First-principles data

r²SCAN run on CaMnNH (P2_1/m) finished: average volume per atom = 13.3 A^3/atom
r²SCAN run on SrMgZnSb2(01-11) (P3m1) finished: surface energy per unit area = 0.38 J/m2
HSE run on KAuS (Cmcm) finished: theoretical direct gap Eg^dir = 3.25 eV, theoretical electronic band gap Eg with SOC included = 2.83 eV
r²SCAN run on Gd3GaO6 (Cmc21) (remark: without scattering by spins) finished: lattice thermal conductivity along the a axis at 300 K from the Boltzmann transport equation with r2SCAN = 4.83 W/mK, BTE-calculated b-direction phonon thermal conductivity κph at 300 K in r2SCAN = 4.05 W/mK, κL along c at 300 K (r2SCAN-BTE) = 6.14 W/mK, isotopically pure average lattice thermal conductivity at 300 K (r2SCAN, BTE) = 5.03 W/mK, phonon thermal conductivity κph in the direction where it is highest, from the Boltzmann equation with r2SCAN at 300 K = 6.14 W/mK [experiment: thermal conductivity = 3.2 W/(m K) (polycrystal, 98% dense, 295 K, laser flash)]
HSE run on KGeSb (R3m) finished: theoretical E_gap = 0.86 eV
r²SCAN run on rock-salt ScN (Fm-3m) finished: modulus of elasticity in shear = 169 GPa, elastic modulus (E) = 401 GPa
r2SCAN+rVV10 run on ZnB2S4 (I-4) finished: heat of formation = -0.62 eV atom⁻¹
Ziman's formula (on r2SCAN's electron-phonon coupling, with PBEsol's spin-orbit correction) run on Li2PtSi (F-43m), spin-orbit: if heavy finished: temperature coefficient of the phonon-limited resistivity at 300 K (r2SCAN, with any spin-orbit correction) = 0.382 % per K
anisotropic Eliashberg theory in r2SCAN run on LaCuSi2 (Cmcm) finished: r2SCAN superconducting critical temperature from the anisotropic Eliashberg equations = 0.4 K
r²SCAN run on NbNi2Zn (P6_3/mmc) finished: crystal density = 8.62 g cm⁻³, decomposition energy (negative if stable) = 35 meV per atom, cohesive energy per atom = 4.53 eV atom⁻¹, DOS at the Fermi level = 0.74 per eV per atom
anisotropic Eliashberg theory in PBEsol run on Sc2Mg2O (Fd-3m) finished: Tc obtained by solving the anisotropic Eliashberg equations = 0.0 K
r²SCAN run on LiSr6Al6TaO18 (R-3) finished: bulk modulus B0 = 62 GPa